First-principles data

PBE+U run on layered Li2MnO3 finished: ΔH_f = -2.10 eV atom⁻¹; vs measured: formation enthalpy = -1230 kJ/mol (powder, quoted experimental value)
r2SCAN+rVV10 run on VPtAl (F-43m) finished: ΔH_f = -0.60 eV atom⁻¹
DFT (PBE) run on LaHfSbO6 (P-31c) finished: ΔH_f = -2.68 eV atom⁻¹
r2SCAN meta-GGA run on half-Heusler HfRhSb finished: ΔH_f = -1.06 eV atom⁻¹
r2SCAN meta-GGA run on Ti4VN5 (I4/mmm), ISPIN = 1 finished: ΔH_f = -1.78 eV atom⁻¹
DFT (PBE) run on Ag3O4 (Pm-3n) finished: ΔH_f = 0.06 eV atom⁻¹
r2SCAN meta-GGA run on KBS2O8 (C2) finished: ΔH_f = -1.75 eV atom⁻¹
r2SCAN meta-GGA run on Fe5Be2P (Ima2) finished: ΔH_f = -0.18 eV atom⁻¹
r2SCAN meta-GGA run on ZrRuSi (P-62m) finished: ΔH_f = -0.99 eV atom⁻¹
r2SCAN+rVV10 run on Tl4(CO3)Cl2 (Amm2) finished: ΔH_f = -1.20 eV atom⁻¹
r2SCAN meta-GGA run on La2Ni5C3 (P4/mbm) finished: ΔH_f = -0.32 eV atom⁻¹
rev-vdW-DF2 run on RbI2Cl (P4/mmm) finished: ΔH_f = -0.98 eV atom⁻¹